| Formula | Space group | Case | observed | Method | Ionisation energy [eV] |
|---|---|---|---|---|---|
| (1 0 0)-oriented MgHg2Te3 surface | I-4m2 | 6.9 Å thick film | - | PBE | 5.1 |
| (0 1 0)-oriented Cs6InAs3 surface | P21/m | 12.9 Å thick film | - | r²SCAN | 1.8 |
| (11-20)-oriented GaAl2N3 surface | P3m1 | 6.2 Å thick film | - | HSE06@PBE | 6.6 |
| (11-20)-oriented ordered Zn0.5Hg0.5Te surface | R3m | 9.0 Å thick film | - | r2SCAN+rVV10 | 5.3 |
| Al4GeO8 | C2/m | (001) surface, 15.2 Å film | - | PBE | 6.6 |
| HfSnS4 | C2/m | sheet, 3 layers | - | PBE+D3(BJ) | 6.5 |
| ordered Sn0.5Ge0.5Se | - | freestanding sheet | - | LDA | 4.6 |
| (11-20)-oriented ordered Cd0.2Zn0.8S0.8Se0.2 surface | R3m | 3.9 Å thick film | - | PBE | 6.1 |
| ordered PbSe0.125S0.875 | - | freestanding sheet | - | r²SCAN | 4.6 |
| (11-20)-oriented In2GaN2As surface | P3m1 | 7.2 Å thick film | - | PBE+D3(BJ) | 4.6 |
| (11-20)-oriented ordered In0.5Ga0.5Sb surface | P3m1 | 6.7 Å thick film | - | PBEsol | 4.9 |
| (11-20)-oriented ordered Hg0.2Zn0.8Se0.6Te0.4 surface | R3m | 6.2 Å thick film | - | PBEsol | 5.4 |
| (10-10)-oriented layered hexagonal AlN surface | P63/mmc | 17.2 Å thick film | AlN (P63mc): ionisation energy = 9.5 eV (air-exposed epitaxial film, unchanged after sputter and anneal, synchrotron ARUPS) | PBEsol | 4.6 |
| (1 0 0)-oriented MgGeO3 surface | C2/m | 11.6 Å thick film | - | PBE | 6.8 |
| CdBiO2Cl | - | neutral Cd vacancy in a sheet, 20-atom cell | - | PBEsol | 6.7 |
| (1 1 0)-oriented zinc blende InAs surface | F-43m | 12.9 Å thick film | ionisation energy = 5.42 eV ((110) face) | PBE | 4.8 |